compound & space group & system & functional & remark & result & experiment \\
\hline
Al6P3AsSb2 & No. 156 & -0.5% uniaxial strain along [0001] & PBEsol & without LO-TO splitting & highest phonon wavenumber at q = 0 (without LO–TO splitting) 431 cm^-1 & - \\
Pb2GeSiTe8 & No. 12 & - & HSE06 & - & mean atomic volume 34.5 A^3/atom & - \\
sphalerite-type cadmium selenide & - & +3% uniaxial strain along [110] & N12 & - & mean atomic volume 28.7 A^3/atom & unstrained CdSe (P63mc): volume 28.05 Å³/atom (diffraction) \\
AuAg2Zn & No. 119 & on the lattice of AuCu2Zn & HSEsol & - & calculated energy gap 0.00 eV & - \\